beta-Sn (I41/amd) was studied in GGA-PBE, where its resistivity times mean free path, ρλ (in the basal plane) equals 7.841 10⁻¹⁶ Ω m² and its resistivity times mean free path, ρλ (along c) equals 9.253 10⁻¹⁶ Ω m².
Within GGA-PBEsol, tetrataenite (NiFe) is found to have a lattice constant a of 2.473 Å, a lattice constant c of 3.525 Å, a density of 8.824 g/cm³, a mean distance to the nearest neighbour of 2.473 Å, a shortest distance from Ni to its first shell of neighbours of 2.473 Å and a longest distance from Ni to its first shell of neighbours of 2.483 Å. Experimentally, it has a = 2.533, c = 3.582 Å (tetrataenite, tetraauricupride type, primitive tetragonal cell, Z=1). Experimentally, NiFe (tetrataenite, P4/mmm) has a density of 8.28 g/cm³.
rock-salt indium(III) nitride (Fm-3m) (-2.25% biaxial strain in the (001) plane) was studied in LDA, where its energy relative to the unstrained cell equals 14.26 meV/atom and its mean in-plane stress, positive in tension equals -8.555 GPa.
L10 iron palladium (at 2.5 GPa) was studied in PET-OMat-S (machine-learned potential), where its volume equals 13 Å³/atom.
Within GGA-PBE, HfTi4C2N3 (Imm2) (+2% biaxial strain in the (001) plane) is found to have a longest distance from Ti to its first shell of neighbours of 2.254 Å and a strain normal to the (001) plane of -1.003 %.
ScGaO3 (I4/mcm) (on the lattice of ScAlO3) was studied in r2SCAN+rVV10, where its calculated smallest direct gap equals 2.848 eV.
Within GGA-PBE, Ti2CN (R-3m) (+3% biaxial strain in the (0001) plane) is found to have a density of states within about 0.2 eV of the Fermi level of 0.344 states/eV per atom, a mean Fermi velocity of 5.641 10⁵ m/s, an energy relative to the unstrained cell of 29.39 meV/atom and a mean in-plane stress, positive in tension of 15.70 GPa.
Within PBE+D3(BJ), Li8BaSrB4O12 (Cmmm) is found to have a hole mass (harmonic mean over directions) of 2.362 m_e.
Within r²SCAN, ScGe2TaO6 (Fm-3m) is found to have a calculated band gap of 1.9 eV.
rorisite (CaFCl) was studied in GGA-PBE (remark: without LO-TO splitting), where its top optical phonon equals 327 cm-1.
BaPbTi2O6 (Pmm2) was studied in HSE06, where its calculated band gap equals 3.2 eV.
δ′-NbN (P63/mmc) was studied in AM05, where its density of states within about 0.2 eV of the Fermi level equals 0.202 states/eV per atom and its mean Fermi velocity equals 4.748 10⁵ m/s.
PbC3 (P-4m2) (on the lattice of SnC3) was studied in GGA-PBE, where its bulk modulus equals 234 GPa.
Mg2CdZn3Se6 (P3m1) (+0.5% biaxial strain in the (11-20) plane) was studied in PBE0@PBE, where its calculated band gap equals 2.7 eV.
Within rev-vdW-DF2, GeBiInS4 (R3m) is found to have an energy of formation of -0.5 eV/atom.
Cd2SnZnO4 (Pmm2) was studied in PBE+D3(BJ), where its energy of formation equals -1.1 eV/atom.
Within GGA-PBEsol, VNbO4 (P-421m) is found to have a density of states within about 0.4 eV of the Fermi level of 0.381 states/eV per atom, a spin polarisation near the Fermi level of 74.77 % and a largest spin moment on one atom of 1.613 μB.
BaCd2Se3 (Cmmm) (at 2 GPa) was studied in PBE+D3(BJ), where its density of states within about 0.2 eV of the Fermi level equals 0.197 states/eV per atom.
PbSiC2 (R3m) (on the lattice of SnSiC2) was studied in GGA-PBE, where its shear modulus (Hill average) equals 96.47 GPa, its Young's modulus (Hill average) equals 246.2 GPa, its elastic constant C11 equals 325.1 GPa, its elastic constant C12 equals 107.6 GPa and its elastic constant C13 equals 96.33 GPa.
Within LDA, double perovskite Ba2CoMoO6 is found to have a net moment of 0.3 μB/atom.
Within GGA-PBEsol, In4As3N (P-43m) is found to have a density of 5.915 g/cm³, a mean distance to the nearest neighbour of 2.386 Å, a lattice constant a of 5.808 Å and a mean distance from the In site to its first shell of neighbours of 2.248 Å.
Within PBE+D3(BJ), bismuth selenoiodide (Pnma) (+0.8% uniaxial strain along [010]) is found to have a longest distance from Bi to its first shell of neighbours of 2.867 Å and a mean transverse strain of -0.265 %.
Sr2TiRuO6 (P4/mmm) (at 4 GPa) was studied in GGA-PBE (remark: doubtful), where its net moment equals 0.1 μB/atom.
Within GGA-PBE, HfWO4 (Pmn21) is found to have a volume of 12 Å³/atom.
CaMgF4 (Cmc21) was studied in PBE0@PBE, where its calculated smallest direct gap equals 9.674 eV.
Within PBE+D3, Mg3ZnS4 (Cmmm) is found to have a lowest optical phonon at the zone centre (negative if imaginary) of 88.48 cm⁻¹.
Ti2WGe6 (C222) was studied in r2SCAN+rVV10, where its density of states within about 0.2 eV of the Fermi level equals 0.294 states/eV per atom.
Within LDA, hexagonal close-packed aluminum is found to have a lowest optical phonon at the zone centre (negative if imaginary) of 143.7 cm⁻¹.
Within rSCAN, Ni2AgIn3 (Cmmm) is found to have a density of states within about 0.2 eV of the Fermi level of 0.491 states/eV per atom.
BaCaZr2O6 (Pmm2) was studied in GGA-PBE (remark: without LO-TO splitting), where its top optical phonon equals 720 cm-1.
distrontium cuprate (Immm) (+0.5% biaxial strain in the (001) plane) was studied in GGA-PBEsol, where its lattice constant a equals 3.512 Å, its lattice constant b equals 3.936 Å, its lattice constant c equals 12.48 Å, its density equals 5.522 g/cm³, its mean distance to the nearest neighbour equals 2.118 Å and its shortest distance from Sr to its first shell of neighbours equals 2.479 Å. Experimentally, Sr2CuO3 (orthorhombic, linear Cu-O chains, Immm) has a = 12.709, b = 3.914, c = 3.499 Å (powder X-ray diffraction, on the paper's own axes).
Within HSE06@PBE, Pb2MoWO8 (I-4) (-2% uniaxial strain along [110]) is found to have a calculated band gap of 4.0 eV.